Simulation summary

| Crystal | Symmetry | Case | experimental value | Method | Result |
|---|---|---|---|---|---|
| hexagonal cadmium telluride | P6<sub>3</sub>mc | (10-10) surface, thickness t = 11.8 Å | - | DFT-LDA | mean distance to the closest neighbouring atom 2.740 Å; film thickness t from the outermost nuclear positions 9.694 Å; minimum nearest-neighbour distance 2.678 Å |
| ZrO2 | Pnma | (001) surface, 19.4 Å film | bulk ZrO2 (phase not stated): band gap = 5.8 eV (indirect) | HSEsol | calculated VBM–CBM gap 5.36 eV |
| hexagonal caesium cadmium bromide | P6<sub>3</sub>/mmc | (10-10) surface, thickness t = 19.8 Å | bulk CsCdBr3 (P63/mmc): optical gap = 4.1 eV (experimental value quoted from earlier work) | revTPSS | calculated VBM–CBM gap 3.32 eV |
| antifluorite sodium telluride | - | (110) surface, thickness t = 10.2 Å | - | HSE06@PBE | calculated VBM–CBM gap 2.86 eV |
| cubic argentous oxide | - | (111) surface, thickness t = 8.1 Å | - | r²SCAN | specific surface energy 0.66 J m⁻² |
| ZrVS2Se2 | Pm | - | - | DFT-LDA | net magnetization 0.17 μB/atom |
| hexagonal gallium(III) nitride | - | (10-10) surface, thickness t = 11.0 Å | electron affinity = 4.06 eV ((10-10) face, scanning tunnelling spectroscopy in vacuum) | DFT-LDA | E<sub>vac</sub> − E<sub>CBM</sub> 4.33 eV |
| FeIn2S4 | I41/amd | Cl substituting for S, 1 in 16 | - | GGA-PBEsol | electronic density of states near the Fermi level (within about 0.4 eV) 0.401 states/eV per atom; DOS spin polarization near E<sub>F</sub> -97.15 %; net spin magnetic moment per cell 15 Bohr magnetons; highest spin magnetic moment among all atomic sites 2.986 Bohr magnetons |